Simulation summary

crystal, symmetry, system, functional, remark, result, expt.
Ir5Sn7, I4mm, -1.5% biaxial strain in the (001) plane, GGA-PBE, -, lattice constant a 8.535 Å; lattice constant c 6.634 Å; density 12.31 g/cm³; mean distance to the nearest neighbour 2.653 Å; shortest distance from Sn to its first shell of neighbours 2.604 Å; longest distance from Sn to its first shell of neighbours 3.317 Å, -
CO2, "P6_222, no. 180", -, GW (G0W0 from PBE), -, theoretical smallest direct gap 9.405 eV, -
manganese niobium oxide (MnNbO4), "Cmmm, no. 65", -, GGA-PBEsol, not the ground state, volume 11.1 Å³/atom, -
MgGaAlO4, Imma, -, DFT-LDA, -, electron effective mass 0.33 m_e, -
Fe2PI, "P3m1, no. 156", lattice fixed to that of Mn2PI, rev-vdW-DF2, -, mean distance to the nearest neighbour 2.388 Å; mean distance from the Fe site to its first shell of neighbours 2.389 Å, -
silver bismuth chloride (AgBiCl4), -, "nanosheet, lattice fixed to that of NaBiCl4", RPBE+D3, -, electron affinity 4.43 eV, -
silver iodide (AgI), "F-43m, no. 216", -, PET-OMat-S (machine-learned potential), -, formation energy -0.38 eV/atom, formation enthalpy -14.91 kcal/mol (zinc blende (γ))
niobium phosphide (NbP), "I4_1md, no. 109", -, r²SCAN, -, bulk modulus 194 GPa, bulk modulus 207 GPa (synchrotron XRD in a diamond anvil cell)
intermetallic RuAl2, "I4/mmm, no. 139", uniaxial strain ∥ [100]: +2%, GGA-PBEsol, -, volume 13.9 Å³/atom, -
CaCdAsBr, "Pmm2, no. 25", -, GGA-PBE, -, formation energy -0.90 eV/atom, -
VIrSi2, Pmc21, -1% biaxial strain in the (001) plane, r²SCAN, -, lattice constant a 3.847 Å; lattice constant b 4.494 Å; lattice constant c 6.152 Å; density 9.346 g/cm³; mean distance to the nearest neighbour 2.329 Å; shortest distance from Si to its first shell of neighbours 2.327 Å, -
hafnium tin selenide (HfSn3Se8), "Pm-3m, no. 221", -, rSCAN, -, theoretical band gap 0.00 eV, -